DFT results

Formula, Space group, Functional, Result, observed
AgLaO2, "R-3m, No. 166", SevenNet-0+D3(BJ) (machine-learned potential), average volume per atom 16 Å³ per atom, -
fcc Ir, Fm-3m, vdW-DF-C09, DOS near EF (about ±0.2 eV) 0.926 states/eV per atom; mean carrier speed at the Fermi energy 7.861 10⁵ m/s; Voigt–Reuss–Hill shear modulus 227.4 GPa; Young's modulus (Voigt–Reuss–Hill average) 565.0 GPa; elastic constant C11 599.7 GPa; elastic constant C12 247.8 GPa, "shear modulus = 214 GPa, Young's modulus = 528 GPa (fcc), C11 = 600 GPa (fcc, single crystal, 298 K), C12 = 252 GPa (0 K)"